Computed values

With DD-r2SCANH, we obtain for substitutional Ca on the Sr site in antiferrodistortive strontium titanium trioxide (sublattice concentration 1/8) a calculated largest Eg near the Fermi energy of 3.945 eV and a calculated gap between the highest occupied and lowest unoccupied levels of 3.945 eV. In the lab, undoped SrTiO3 (perovskite, I4/mcm) shows a band gap of 3.26 eV (single crystal, 3 K, optical absorption). Calculations on the (001) surface of NaGaAs (C2/m) (21.3 Å film) with r²SCAN yield a surface energy of 0.25 J/m².